formula & symmetry & system & experiment & functional & remark & result \\
\hline
Ni$_{3}$VTi$_{2}$ & R-3m & - & - & r2SCAN & - & volume 12.9 Å3/atom \\
RuO4 & C2/c & +2% biaxial strain in the (001) plane, other dimensions held & - & LDA & - & calculated direct band gap 2.692 eV \\
PdBi$_{2}$BaO$_{5}$ & P4/mbm & - & - & rSCAN & - & photon energy at which the absorption coefficient reaches 10 μm⁻¹ 1.912 eV; 589 nm reflectivity 29.84 %; n at 589 nm 3.263; imaginary refractive index (589 nm) 0.656; n at 193 nm 1.696; imaginary refractive index (193 nm) 1.648 \\
CdHg2ZnTe4 & R3m & on the lattice of PbHg2ZnTe4 & - & optPBE-vdW & - & near-Fermi-level density of states (DOS, window half-width ≈ 0.2 eV) 0.556 states/eV per atom \\
In$_{3}$NaAs$_{2}$Se$_{2}$ & P-4m2 & - & - & SG4 & - & elastic stiffness constant C$_{33}$ 55.13 GPa; elastic stiffness constant C$_{44}$ 7.73 GPa; Poisson's ratio from the Hill-averaged bulk and shear moduli 0.365; longitudinal wave velocity of the polycrystalline aggregate 3.393 km/s; transverse acoustic velocity v$_{T}$ in polycrystalline form 1.565 km/s; Θ$_{D}$ (elastic) 170.0 K \\
Hf3TiSe8 & R-3m & - & - & BEEF-vdW & doubtful: it includes the strain energy of another functional's geometry & formation energy from the elements -1.24 eV/atom \\
NaCaTiBiO6 & F-43m & - & - & DD-r2SCANH & - & calculated energy band gap 3.21 eV \\
CoIr$_{2}$Y$_{2}$ & Immm & external pressure of 15 GPa & - & MS1 & - & near-Fermi-level density of states (DOS, window half-width ≈ 0.2 eV) 0.717 states/eV per atom; spin polarization ratio near the Fermi energy -11.79 %; largest atomic spin magnetic moment 1.679 μ_B \\
La$_{2}$RbCsO$_{4}$ & P-6m2 & - & - & MACE-MPA-0 (machine-learned potential) & - & volume 20.9 Å3/atom \\
α-Zn2V2O7 & C2/c & - & Zn2V2O7 (C2/m): volume = 12.71 Å³/atom (diffraction) & r2SCAN & - & volume 13.2 Å3/atom \\
NbFeAs & P-62m & - & - & SevenNet-0 (machine-learned potential) & not the ground state & elastic stiffness constant C$_{44}$ 49.27 GPa; Poisson's ratio from the Hill-averaged bulk and shear moduli 0.427; longitudinal wave velocity of the polycrystalline aggregate 5.359 km/s; transverse acoustic velocity v$_{T}$ in polycrystalline form 1.908 km/s; Θ$_{D}$ (elastic) 265.8 K \\
InTi$_{3}$O & Cmcm & external pressure of 3 GPa & - & r2SCAN & - & volume 14.6 Å3/atom \\